{"formula": "Sn3Si5", "sg": "P-4m2", "case": "substitutional aluminum on the tin site (site 2 of 2), 1 in 12", "xc": "r2SCAN", "calculated largest gap near EF [eV]": 0.299, "calculated energy of the lowest unoccupied state relative to the highest occupied state [eV]": 0.000}
{"formula": "Al7PAs6", "sg": "R3m", "xc": "r2SCAN", "calculated largest gap near EF [eV]": 1.749, "calculated energy of the lowest unoccupied state relative to the highest occupied state [eV]": 1.749}
{"formula": "SnPtS3Se", "sg": "Cm", "case": "substitutional aluminum on the platinum site, 1 in 6", "xc": "r2SCAN+rVV10", "calculated largest gap near EF [eV]": 0.802, "calculated energy of the lowest unoccupied state relative to the highest occupied state [eV]": 0.000}
{"formula": "Ba3Sr5Ti8O24", "sg": "P4/mmm", "case": "neutral strontium vacancy defect (site 4 of 4), 40-atom cell", "xc": "PBEsol", "calculated largest gap near EF [eV]": 1.925, "calculated energy of the lowest unoccupied state relative to the highest occupied state [eV]": 0.000}
{"formula": "LiH2N", "case": "substitutional nickel on the lithium site in a sheet, 12.5% Ni", "xc": "HSE06", "remark": "doubtful: the cells may differ in a second way, such as a distortion that only some of them made, so their differences needn't come from the stated change", "calculated largest gap near EF [eV]": 2.694, "calculated energy of the lowest unoccupied state relative to the highest occupied state [eV]": 2.694}
{"formula": "Cs2KRhCl6", "sg": "Fm-3m", "case": "neutral cesium vacancy defect, 40-atom cell", "xc": "PBEsol", "calculated largest gap near EF [eV]": 1.617, "calculated energy of the lowest unoccupied state relative to the highest occupied state [eV]": 0.000}
{"formula": "MgCd2Hg4Te7", "sg": "P1", "xc": "HSE06", "calculated largest gap near EF [eV]": 0.731, "calculated energy of the lowest unoccupied state relative to the highest occupied state [eV]": 0.731}
{"formula": "rutile SnO2", "sg": "P42/mnm", "case": "Na substituting for Sn, 12.5% Na", "xc": "r2SCAN", "remark": "doubtful", "calculated largest gap near EF [eV]": 1.104, "measured": "undoped SnO2 (rutile, P42/mnm): band gap = 3.7 eV (0 K)"}
{"formula": "TaO2F", "sg": "Imma", "case": "Nb substituting for Ta, 1 in 8", "xc": "r2SCAN", "calculated largest gap near EF [eV]": 2.893, "calculated energy of the lowest unoccupied state relative to the highest occupied state [eV]": 2.893, "measured": "undoped TaO2F (perovskite-type with empty A site, Pm-3m): band gap = 4.1 eV (powder, diffuse reflectance)"}
{"formula": "SrLa2P2N6", "sg": "P-1", "case": "neutral P vacancy, 33-atom cell", "xc": "HSE06", "calculated largest gap near EF [eV]": 1.978, "calculated energy of the lowest unoccupied state relative to the highest occupied state [eV]": 1.978, "total magnetization of the cell [μB]": 1, "maximum spin magnetic moment on a single atom [μB]": 0.194}
{"formula": "alpha-AgGaO2", "xc": "r2SCAN+SOC", "calculated largest gap near EF [eV]": 1.071, "calculated energy of the lowest unoccupied state relative to the highest occupied state [eV]": 1.071, "measured": "band gap = 2.38 eV (α, delafossite)"}
{"formula": "Sr3Sn2O7", "sg": "Cmcm", "case": "substitutional manganese on the tin site, 1 in 8", "xc": "r2SCAN", "calculated largest gap near EF [eV]": 2.520, "calculated energy of the lowest unoccupied state relative to the highest occupied state [eV]": 2.520}
{"formula": "FeVO4", "sg": "Imma", "case": "neutral iron vacancy defect, 24-atom cell", "xc": "CAM-B3LYP", "calculated largest gap near EF [eV]": 3.541, "calculated energy of the lowest unoccupied state relative to the highest occupied state [eV]": 3.541, "total magnetization of the cell [μB]": 4, "maximum spin magnetic moment on a single atom [μB]": 3.175, "measured": "undoped FeVO4 (P-1): optical gap = 2.1 eV"}
{"formula": "Sc2S3", "sg": "R-3c", "xc": "PBEsol", "calculated largest gap near EF [eV]": 1.422, "calculated energy of the lowest unoccupied state relative to the highest occupied state [eV]": 1.422, "measured": "Sc2S3 (Fddd): band gap = 2.53 eV (powder, diffuse reflection spectroscopy)"}
{"formula": "BaPb2F5I", "sg": "P4/nmm", "case": "substitutional tin on the lead site (4-fold site), 1 in 8", "xc": "HSE06", "calculated largest gap near EF [eV]": 3.640, "calculated energy of the lowest unoccupied state relative to the highest occupied state [eV]": 3.640}
{"formula": "PbTe2", "sg": "Pa-3", "case": "neutral Te vacancy, 24-atom cell", "xc": "r2SCAN", "calculated largest gap near EF [eV]": 0.451, "calculated energy of the lowest unoccupied state relative to the highest occupied state [eV]": 0.451}
{"formula": "Ca2SnS4", "sg": "Pbam", "case": "neutral tin vacancy defect, 28-atom cell", "xc": "HISS", "remark": "doubtful", "calculated largest gap near EF [eV]": 0.372, "measured": "undoped Ca2SnS4 (orthorhombic): band gap = 2.32 eV"}
{"formula": "LiSc2NbO6", "sg": "R3", "case": "substitutional tungsten on the niobium site, 1 in 4", "xc": "HISS", "calculated largest gap near EF [eV]": 3.653, "calculated energy of the lowest unoccupied state relative to the highest occupied state [eV]": 2.434, "total magnetization of the cell [μB]": 1}
{"formula": "Cu2ZnSiSe2Te2", "sg": "C2", "xc": "PBEsol", "calculated largest gap near EF [eV]": 0.345, "calculated energy of the lowest unoccupied state relative to the highest occupied state [eV]": 0.345}
{"formula": "MgCd2Zn3Se6", "sg": "Cm", "xc": "HSE06", "calculated largest gap near EF [eV]": 2.105, "calculated energy of the lowest unoccupied state relative to the highest occupied state [eV]": 2.105}
{"formula": "ZnC4H4O4", "sg": "C2", "case": "substitutional nitrogen on the carbon site (3-fold site), 1 in 16", "xc": "PBE0", "calculated largest gap near EF [eV]": 4.090, "calculated energy of the lowest unoccupied state relative to the highest occupied state [eV]": 4.090, "total magnetization of the cell [μB]": 1, "maximum spin magnetic moment on a single atom [μB]": 0.341}
{"formula": "ZnGeN2", "sg": "I-42d", "case": "neutral interstitial oxygen, 32-atom cell", "xc": "r2SCAN0", "calculated largest gap near EF [eV]": 3.778, "calculated energy of the lowest unoccupied state relative to the highest occupied state [eV]": 3.778, "measured": "undoped ZnGeN2 (orthorhombic, Pna21): band gap = 3.3 eV"}
{"formula": "Be2CuGaSe4", "sg": "I-42m", "case": "substitutional silver on the copper site, 1 in 4", "xc": "PBEsol+D3", "calculated largest gap near EF [eV]": 1.532, "calculated energy of the lowest unoccupied state relative to the highest occupied state [eV]": 1.532}
{"formula": "HgZn2S2Se", "sg": "P3m1", "xc": "r2SCAN0", "calculated largest gap near EF [eV]": 2.530, "calculated energy of the lowest unoccupied state relative to the highest occupied state [eV]": 2.530}
{"formula": "Cd3SeTe2", "sg": "Cc", "case": "substitutional bromine on the selenium site, 1 in 6", "xc": "HSE06", "calculated largest gap near EF [eV]": 1.327, "calculated energy of the lowest unoccupied state relative to the highest occupied state [eV]": 0.000}
{"formula": "stannite-type Cu2ZnGeTe4", "case": "substitutional scandium on the germanium site, 1 in 4", "xc": "HSE06", "calculated largest gap near EF [eV]": 0.456, "calculated energy of the lowest unoccupied state relative to the highest occupied state [eV]": 0.000}
{"formula": "HP-Bi2O3", "case": "substitutional germanium on the bismuth site (3-fold site), 1 in 16", "xc": "HISS", "remark": "doubtful: the cell isn't fully relaxed", "calculated largest gap near EF [eV]": 2.507, "calculated energy of the lowest unoccupied state relative to the highest occupied state [eV]": 2.507, "total magnetization of the cell [μB]": 1, "maximum spin magnetic moment on a single atom [μB]": 0.140, "measured": "undoped Bi2O3 (phase not stated): band gap = 2.8 eV (300 K, direct)"}
{"formula": "zinc-blende SiGe", "xc": "GFN1-xTB (tight binding)", "calculated largest gap near EF [eV]": 0.341, "calculated energy of the lowest unoccupied state relative to the highest occupied state [eV]": 0.341, "measured": "Si0.5Ge0.5 (alloy, amorphous): optical gap = 1.45 eV (film, hydrogenated a-Si,Ge:H, about 50 at.% Ge, glow discharge, Tauc plot)"}
{"formula": "CdZn5Te6", "sg": "R3", "xc": "DD-r2SCANH", "calculated largest gap near EF [eV]": 2.375, "calculated energy of the lowest unoccupied state relative to the highest occupied state [eV]": 2.375}
{"formula": "BaLaAuTe3", "sg": "P21/m", "xc": "HSE06", "calculated largest gap near EF [eV]": 0.974, "calculated energy of the lowest unoccupied state relative to the highest occupied state [eV]": 0.974}
{"formula": "Ba2CdS3", "sg": "Pnma", "case": "substitutional phosphorus on the sulfur site (site 1 of 3), 1 in 24", "xc": "PBEsol", "calculated largest gap near EF [eV]": 1.566, "calculated energy of the lowest unoccupied state relative to the highest occupied state [eV]": 0.340}
{"formula": "Y2OBr2", "case": "neutral yttrium vacancy defect (13-fold site) in a sheet, 20-atom cell", "xc": "HSE06", "calculated largest gap near EF [eV]": 2.144, "calculated energy of the lowest unoccupied state relative to the highest occupied state [eV]": 0.000}